DFT results

1. Ca3AuSn3 [C2/m]: r2SCAN meta-GGA incompressibility 50 GPa
2. La2Pd2Ga [Immm]: r2SCAN meta-GGA mean atomic volume 23 Å³ per atom
3. Ca2LaFe2GaO8 [Pmc21]: HSE06 hybrid DFT mean atomic volume 12 Å³ per atom
4. Ba2RuO3 [Immm]: r2SCAN+rVV10 formation enthalpy -2.2 eV/atom
5. TiMoRe2 [Fm-3m]: r2SCAN meta-GGA density ρ 14.23 g/cm^3, formation energy ΔE_cp relative to the most competing phases -30 meV atom⁻¹, atomisation energy per atom 6.69 eV/atom, DOS at E_F 0.32 per eV per atom
6. CsCdBi [P4/nmm]: r2SCAN+rVV10 mean atomic volume 38 Å³ per atom
7. Sc2BiS [R-3m]: r2SCAN meta-GGA surface energy γ of the lowest-energy face in its most stable termination 0.46 J/m^2, Φ (lowest-energy face, lowest-energy termination) 3.61 eV
8. Mg2HgSe3 (100) [Cmc21]: r2SCAN meta-GGA specific surface energy 0.3 J/m^2
9. Mg4Au3In [R-3m]: r2SCAN meta-GGA total magnetic moment per atom 0.0 Bohr magnetons per atom
10. BaSr3Sn4O12 [Pm]: r2SCAN meta-GGA mean atomic volume 13 Å³ per atom
11. YIn [P4/mmm], NM calculation: r2SCAN meta-GGA formation enthalpy -0.6 eV/atom
12. hexagonal TmMnO3 [P63cm]: r2SCAN, by a search for non-collinear orders (remark: 4f moments left out) net magnetic moment (non-collinear calculation) 0.00 μB per formula unit
13. Li8As2Se (0001) [R-3m]: r2SCAN+rVV10 specific surface energy 0.5 J/m^2
14. FeB2 [Pnma]: r2SCAN+rVV10 crystal elongation from the Wulff construction 1.079, flatness of the equilibrium crystal shape 1.14, proportion of the equilibrium particle surface occupied by the dominant facet type 22 %, Wulff-averaged surface energy 3.40 J/m^2, energy of formation for a particle 5 nanometres in size 0.033 eV/atom, particle sphericity from the Wulff construction 0.95
15. wolframite-type ScNbO4 [P2/c], start: r²SCAN: G0W0@r2SCAN minimum direct gap from r²SCAN-based G₀W₀ 5.51 eV, E_g,dir − E_g (G0W0 on r2SCAN) 0.03 eV [measured: optical gap = 4.8 eV (from a fit with excitons, not a Tauc plot, at room temperature, by diffuse reflectance, on a powder)]
16. MnBO3 [C2/c]: r2SCAN+U formation enthalpy -2.3 eV/atom
17. Ga2Se5 [Cc]: optB86b-vdW total magnetic moment per atom 0.0 Bohr magnetons per atom
18. Te2SO7 [Pmn21]: derived from HSE06+D3, and from the study of self-trapping (r2SCAN+rVV10, with the carrier's self-interaction removed), with any spin-orbit correction calculated separation of the self-trapped hole level from the CBM (any SOC correction included in the gap) 2.79 eV
19. Sm2C2Te [C2/m]: HSE06 hybrid DFT (remark: 4f levels left out) calculated band gap 0.0 eV
20. Heusler Fe2VSi (110): r2SCAN meta-GGA r2SCAN-calculated oxygen adsorption energy ΔE_O -1.51 eV, r2SCAN-calculated nitrogen adsorption energy ΔE_N -1.30 eV, r2SCAN adsorption energy of N relative to that of O 0.21 eV
21. spinel CdAl2Se4 (311): r2SCAN+rVV10 specific surface energy 0.6 J/m^2
22. Pd17Se15 (100) [Pm-3m]: r2SCAN meta-GGA E_ad (intact H2O, r2SCAN) -0.85 eV
23. CaBeO2 [P212121]: HSE06 hybrid DFT calculated min. direct gap 7.18 eV
24. Nb3Co4B7 [Cmcm]: r2SCAN meta-GGA mean atomic volume 9 Å³ per atom [measured: volume = 9.40 Å³/atom (diffraction)]
25. allabogdanite (Fe2P) [Pnma]: r2SCAN meta-GGA density ρ 7.12 g/cm^3, formation energy ΔE_cp relative to the most competing phases 7 meV atom⁻¹, atomisation energy per atom 4.56 eV/atom, DOS at E_F 0.23 per eV per atom [measured: density = 6.86 g/cm³ (allabogdanite)]
26. MgAl2SiN4 [Pmn21]: DD-RSH-CAM calculated DD-RSH-CAM E_g(min. direct) − E_g(fundamental) 0.14 eV
27. CdBeS2 (102) [I-42d]: r2SCAN+rVV10 specific surface energy 0.7 J/m^2
28. CdRh2O4 (100) [Pnma]: r2SCAN meta-GGA specific surface energy 1.4 J/m^2
29. Hf3O3N2 [Cmcm]: r2SCAN meta-GGA electron polaron level depth (E_CBM − ε_pol) 0.65 eV, E_ST (electron) 0.12 eV, Hf-site electron polaron level below the conduction band edge 0.65 eV
30. Ba4PtTi3O12 [R-3m]: HSE06 hybrid DFT calculated min. direct gap 3.33 eV
31. NiTiTeO6 [P-31c]: r2SCAN+U total magnetic moment per atom 0.0 Bohr magnetons per atom
32. LiZn3Ga [Cmcm]: r2SCAN+rVV10 crystal elongation from the Wulff construction 1.17, flatness of the equilibrium crystal shape 1.045, proportion of the equilibrium particle surface occupied by the dominant facet type 21 %, Wulff-averaged surface energy 0.99 J/m^2, energy of formation for a particle 5 nanometres in size -0.013 eV/atom, particle sphericity from the Wulff construction 0.96